Computed values

At the DFT-PBEsol level, Cr3Mn3Zn2C2 (space group P-4m2) (remark: doubtful) shows an average DOS within approximately ±0.2 eV of the Fermi level of 1.025 states/eV per atom, a spin polarization ratio near the Fermi energy of -7.40 %, a highest spin moment of any atom of 1.953 μB and an energy relative to the P4mm ordering of 2.448 meV atom⁻¹.

According to DFT-PBE, Cu3Au-type MnNi<sub>3</sub> (under biaxial strain of -1.5% in the (001) plane) has an average DOS within approximately ±0.2 eV of the Fermi level of 0.989 states/eV per atom, a mean Fermi speed of 2.670 10⁵ m/s, a spin polarization ratio near the Fermi energy of 1.59 %, a highest spin moment of any atom of 3.144 μB, an E<sub>strained</sub> − E<sub>unstrained</sub> of 4.220 meV atom⁻¹ and an average in-plane stress (tensile positive) of -3.910 GPa. Experimentally, unstrained MnNi3 (Pm-3m) has an ordered moment of 3.5 μB (for Mn, neutron diffraction).

According to DFT-r2SCAN, hcp osmium (remark: doubtful) has an average DOS within approximately ±0.2 eV of the Fermi level of 0.561 states/eV per atom.

At the DFT (LDA) level, La<sub>2</sub>AlRuO<sub>6</sub> (space group P4/mmm) (pressurized to 3 GPa) shows an average DOS within approximately ±0.2 eV of the Fermi level of 0.341 states/eV per atom.

At the DFT-PBEsol level, LaFeNi<sub>4</sub> (space group P-6m2) (under biaxial strain of +2.25% in the (0001) plane) shows an average DOS within approximately ±0.2 eV of the Fermi level of 1.011 states/eV per atom, a spin polarization ratio near the Fermi energy of -52.74 %, a highest spin moment of any atom of 2.587 μB, an E<sub>strained</sub> − E<sub>unstrained</sub> of 8.545 meV atom⁻¹ and an average in-plane stress (tensile positive) of 4.590 GPa. When unstrained LaFeNi4 (alloy, P6/mmm) is measured, the ordered moment is 2.11 μB (for Fe, 20 K, neutron powder diffraction).

At the DFT-PBE level, InNaO (space group P4/mmm) shows an average DOS within approximately ±0.2 eV of the Fermi level of 0.223 states/eV per atom.

According to LAK, CsLaBi (space group I4/mmm) has an average DOS within approximately ±0.2 eV of the Fermi level of 0.474 states/eV per atom.

At the DFT-PBEsol level, Fe<sub>2</sub>S<sub>3</sub> (iron(III) sulfide) (space group R-3c) (remark: doubtful) shows an average DOS within approximately ±0.2 eV of the Fermi level of 0.368 states/eV per atom.

At the DFT-PBE level, Si<sub>2</sub>GeC (space group P-4m2) (+1.6% uniaxial deformation along [110]) shows an average DOS within approximately ±0.2 eV of the Fermi level of 0.181 states/eV per atom, a mean Fermi speed of 4.686 10⁵ m/s, an E<sub>strained</sub> − E<sub>unstrained</sub> of 1.779 meV atom⁻¹ and a tension-positive uniaxial stress of 2.271 GPa.

At the DFT-PBE level, CoRuSi<sub>2</sub> (space group P4mm) shows an average DOS within approximately ±0.2 eV of the Fermi level of 0.625 states/eV per atom and a mean Fermi speed of 2.668 10⁵ m/s.

At the DFT-PBE level, ZrGa2-type TiAl<sub>2</sub> (+1.8% shear deformation between [010] and [100]) shows an average DOS within approximately ±0.2 eV of the Fermi level of 0.440 states/eV per atom, an E<sub>strained</sub> − E<sub>unstrained</sub> of 1.296 meV atom⁻¹ and a τ<sub>shear</sub> of 1.456 GPa.

According to DFT-PBEsol, Ba<sub>2</sub>PdO<sub>3</sub> (space group Immm) ((001) in-plane biaxial strain of +3%, no out-of-plane cell relaxation) has an average DOS within approximately ±0.2 eV of the Fermi level of 0.192 states/eV per atom, an E<sub>strained</sub> − E<sub>unstrained</sub> of 20.16 meV atom⁻¹ and an average in-plane stress (tensile positive) of 5.890 GPa.

At the DFT (LDA) level, Mo<sub>3</sub>Ag (space group Pm-3m) (in the unit cell of Mo<sub>3</sub>Ni) shows an average DOS within approximately ±0.2 eV of the Fermi level of 0.541 states/eV per atom and a mean Fermi speed of 7.048 10⁵ m/s.

According to r2SCAN+rVV10, Ag2CdSn (space group P3m1) has an average DOS within approximately ±0.2 eV of the Fermi level of 0.329 states/eV per atom and a mean Fermi speed of 9.317 10⁵ m/s.

According to PBEsol+D3(BJ), Li<sub>4</sub>Au<sub>2</sub>GaPb (space group R3m) has an average DOS within approximately ±0.2 eV of the Fermi level of 0.290 states/eV per atom.

According to DFT-PBEsol, PtPdSi<sub>2</sub> (space group Pmn2<sub>1</sub>) (under biaxial strain of -0.8% in the (001) plane) has an average DOS within approximately ±0.2 eV of the Fermi level of 0.230 states/eV per atom.

At the DFT-r2SCAN level, TiMoN<sub>2</sub> (space group P-3m1) (in the unit cell of HfMoN<sub>2</sub>) (remark: doubtful) shows an average DOS within approximately ±0.2 eV of the Fermi level of 0.287 states/eV per atom.

At the DFT (LDA) level, Cd<sub>4</sub>ZnO<sub>5</sub> (space group R-3m) ((0001) in-plane biaxial strain of +1.6%, no out-of-plane cell relaxation) (remark: doubtful) shows an average DOS within approximately ±0.2 eV of the Fermi level of 0.037 states/eV per atom.

According to DFT-PBE, Pt<sub>5</sub>InP (space group P4/mmm) ((110) in-plane biaxial strain of +1%, no out-of-plane cell relaxation) has an average DOS within approximately ±0.2 eV of the Fermi level of 0.206 states/eV per atom, an E<sub>strained</sub> − E<sub>unstrained</sub> of 4.591 meV atom⁻¹ and an average in-plane stress (tensile positive) of 4.459 GPa.

At the DFT (LDA) level, AuCu3-type LaBi<sub>3</sub> shows an average DOS within approximately ±0.2 eV of the Fermi level of 0.592 states/eV per atom.

At the DFT-r2SCAN level, BaNi2GeSn (space group I4mm) shows an average DOS within approximately ±0.2 eV of the Fermi level of 0.615 states/eV per atom.

At the DFT-PBE level, NbMoN<sub>2</sub> (space group P6<sub>3</sub>/mmc) shows an average DOS within approximately ±0.2 eV of the Fermi level of 0.334 states/eV per atom.

According to DFT-PBEsol, NaVO<sub>2</sub>S (space group P4/mmm) (in the unit cell of NaTaO<sub>2</sub>S) (remark: doubtful) has an average DOS within approximately ±0.2 eV of the Fermi level of 0.162 states/eV per atom.

At the PBE+D3(BJ) level, WPI (space group P-6m2) (pressurized to 8 GPa) shows an average DOS within approximately ±0.2 eV of the Fermi level of 0.449 states/eV per atom.